Calculated properties

We ran DD-r²SCANH on a neutral Ca vacancy defect (VCa) in monoclinic barium calcium tin telluride Ba2CaSnTe4 [P2/m] (supercell of 32 atoms) and found that its theoretical widest gap near the Fermi level is 2.175 eV.

We ran HISS on the (100) surface of TaFePt2 [I4/mmm] (3.8 Å film) and found that its net moment is 0.7 μB/atom.

When a neutral Zr vacancy defect (VZr) (site 2 of 2) in hexagonal ScHfZr6 intermetallic [P-6m2] (supercell of 24 atoms) is calculated with r²SCAN+SOC, the density of states within about 0.4 eV of the Fermi level is 1.012 states/eV per atom.

When a (010)-oriented film of barium yttrium sulfide Ba2YS3 (roughly 13 angstroms thick, using the ordered phase's crystallographic axes, outermost sulfur atoms replaced by tellurium) is calculated with DFT (PBEsol), the density of states within about 0.2 eV of the Fermi level is 0.382 states/eV per atom.

We ran DFT (PBEsol) on a neutral Cd vacancy (next to 1 Se and 3 Te) in Cd2SeTe [P3m1] (36-atom cell, from the pure elements) and found that its defect formation energy is 2.3 eV.

We ran DFT-LDA on a neutral Sn-on-Ag antisite (next to 10 Ag and 2 Sn) in Ag7Sn [Fm-3m] (32-atom cell) and found that its density of states within about 0.4 eV of the Fermi level is 0.296 states/eV per atom.

When rhombohedral gallium telluride GaTe [R-3m] is calculated with r²SCAN+D3(BJ), the bulk modulus is 25 GPa. Experiment gives GaTe (C2/m) a bulk modulus of 36.1 GPa (high-pressure diffraction).

We ran PET-OMat-S (machine-learned potential) on As on the N site (AsN) in rhombohedral CMnN2 [R-3m] (1 in every 16 substituted) and found that its substitution energy is 3.4 eV.

When Sc substituting for Ca in Ca2SnO4 [Pbam] (1 in 8) is calculated with r²SCAN+D3(BJ), the substitution energy is 0.5 eV.

We ran HISS on As substituting for Se (3-fold site) in RbTlCdSe2 [C2/m] (1 in 12) (remark: doubtful) and found that its theoretical widest gap near the Fermi level is 1.116 eV.

We ran DFT (PBEsol) on orthorhombic Pd4Au5 intermetallic [Immm] (remark: without LO-TO splitting) and found that its top optical phonon is 183 cm-1.

When Se on the S site (SeS) (4-fold site) in triclinic scandium sulfide Sc3S4 [P-1] (1 in every 16 substituted) is calculated with r2SCAN meta-GGA, the density of states within about 0.4 eV of the Fermi level is 0.304 states/eV per atom.

We ran HSE06 hybrid DFT on a neutral Cu interstitial (Cu_{i}) in rhombohedral magnesium gallium hafnium oxide MgGa2HfO6 [R3] (40-atom supercell, elemental reference states) (remark: doubtful: it includes the strain energy of another functional's geometry) and found that its defect formation energy is 5.5 eV.

We ran mBEEF on monoclinic calcium molybdenum oxide CaMo2O6 [C2/m] (remark: doubtful) and found that its mean electron mass is 1.29 m_e.

When the (10-10) facet of rhombohedral Pb2SeSn2Te3 [R-3m] (5.1 Å thick film) is calculated with HSE06 hybrid DFT, the electron affinity is 4.0 eV.

We ran PET-OMat-S (machine-learned potential) on a neutral native Ba interstitial (Ba_{i}) in tetragonal Ba2CdF2Se2 [P-4m2] (28-atom supercell, elemental reference states) and found that its defect formation energy is 0.1 eV.

When a neutral O interstitial (O_{i}) in monoclinic magnesium lead tin selenide MgPbSn4Se6 [P2/m] (supercell of 24 atoms) is calculated with HSE06 hybrid DFT, the theoretical gap between filled and empty levels is 0.075 eV.

When Mg on the Ti site (MgTi) in hexagonal titanium cobalt silicide TiCoSi [P-62m] (doped with 16.7% magnesium) is calculated with WC, the density of states within about 0.4 eV of the Fermi level is 0.681 states/eV per atom.

We ran r²SCAN+rVV10+SOC on neutral antisite Ta on the W sublattice (TaW) (next to 3 Mo, 4 Ta and 1 W) in trigonal Ta3W4Mo2 intermetallic [P-3m1] (supercell of 36 atoms) and found that its density of states within about 0.4 eV of the Fermi level is 0.525 states/eV per atom.

When Cu2ZnSnS4 [I-42m] is calculated with optPBE-vdW, the theoretical gap between filled and empty levels is 0.090 eV.

We ran OFR2 on trigonal hafnium tantalum vanadium carbide Hf2Ta3VC6 [P3m1] and found that its density of states within about 0.4 eV of the Fermi level is 0.305 states/eV per atom.

We ran r2SCAN meta-GGA on rhombohedral AgAl7 intermetallic [R-3m] and found that its lattice constant a is 2.848 Å and its lattice constant c is 54.97 Å.

We ran DFT (PBEsol) on monoclinic Y2Pd3AuZn10 intermetallic [Cm] and found that its energy of formation is -0.4 eV/atom.

When the (11-20) facet of rhombohedral Rb4SSe [R-3m] (5.5 Å thick film) is calculated with DFT (PBEsol), the ionization energy is 3.1 eV.

When a neutral Sn vacancy defect (VSn) in monoclinic AgAuBaSe4Sn [C2] (supercell of 32 atoms) is calculated with DFT (PBEsol) (remark: doubtful), the net spin moment of the cell is 0.228 μB and the largest spin moment on one atom is 0.036 μB.

We ran r2SCAN meta-GGA on the (10-10) facet of trigonal Au2In6Sn intermetallic [P-3m1] (12.1 Å thick film) and found that its surface energy is 0.6 J/m2.

We ran BLYP on the (10-10) facet of hexagonal Ti7Ni3 intermetallic [P6_3mc] (13.5 Å thick film) and found that its theoretical band gap is 0.0 eV.

When MgCu2Zn4 [I4/mmm] is calculated with HSE06 hybrid DFT, the density of states within about 0.4 eV of the Fermi level is 0.256 states/eV per atom.

When rhombohedral titanium chloride TiCl2 [R3m] is calculated with HSE06+D3(BJ), the mean electron mass is 1.08 m_e.

When hexagonal hafnium vanadium antimonide Hf6VSb2 [P-62m] is calculated with DFT (PBEsol), the bulk modulus is 122 GPa.

We ran r2SCAN meta-GGA on the (10-11) facet of trigonal O6RaSb2 [P-31m] (11.0 Å thick film) (remark: doubtful: the cell isn't fully relaxed) and found that its ionization energy is 7.0 eV.

We ran v2-sregTM on the (11-20) facet of trigonal AsAuHLa [P3m1] (13.0 Å thick film) and found that its electron affinity is 4.0 eV.